[r²SCAN] Al2Mo3Ti3C4 (space group P3m1, trigonal): V/N = 12.4 Å³ per atom
[GGA-PBEsol] BN (space group Fm-3m): bulk modulus B = 401 GPa; vs measured: BN (zinc blende, F-43m): bulk modulus 400 GPa (Brillouin scattering)
[PET-OMAD-S (machine-learned potential)] zinc-blende SnGe: V/N = 28.5 Å³ per atom
[r²SCAN] HfTi7Si8 (space group Pm): min. Si–1NN distance = 2.388 Å, maximum distance from Si to its first-shell neighbors = 2.839 Å
[MACE-MPA-0 (machine-learned potential)] Ni3PdCo2Fe2 (space group Pmm2, orthorhombic), +3% (001) biaxial strain, out-of-plane dimension fixed: strain energy = 24.78 meV atom⁻¹, mean in-plane stress (negative in compression) = 10.29 GPa
[LAK] Nb3Si (space group I-4, tetragonal): mean density of states in a window of roughly ±0.4 eV centred on EF = 0.720 states/eV per atom
[GFN1-xTB (tight binding)] 1T-phase WSe2: bulk modulus B = 62 GPa; vs measured: WSe2 (P63/mmc): bulk modulus 72 GPa
[SevenNet-l3i5 (machine-learned potential)] FeMnBi2O6 (space group R3, rhombohedral), -3% (0001) biaxial strain: strain energy = 9.100 meV atom⁻¹, mean in-plane stress (negative in compression) = -5.426 GPa
[DFT-LDA] ZnNi4Zr (space group F-43m, cubic): mean density of states in a window of roughly ±0.2 eV centred on EF = 0.606 states/eV per atom
[DFT-LDA] CsCl-type RuZr: mean density of states in a window of roughly ±0.2 eV centred on EF = 0.313 states/eV per atom
[GGA-PBE] In2Sc2YN5 (space group R3m, rhombohedral): me* = 0.56 mₑ
[HSE06@PBE] AlNaSi2O6 jadeite, +1.5% (001) biaxial strain: calculated VBM–CBM gap = 7.23 eV
[r²SCAN] GaYN2 (space group P3m1, trigonal), +1.2% (0001) biaxial strain (remark: doubtful): average ε∞ = 6.676
[GGA-PBEsol] Ta (space group Im-3m, cubic): bulk modulus B = 207 GPa; vs measured: bulk modulus 196.3 GPa
[GGA-PBEsol] Pb2HfZrO6 (space group Fm-3m): me* = 0.26 mₑ
[PET-OMat-S (machine-learned potential)] InScN2 (space group R-3m, rhombohedral), +3.6% (0001) biaxial strain: lowest zone-centre optic mode frequency (negative when imaginary) = 116.8 cm⁻¹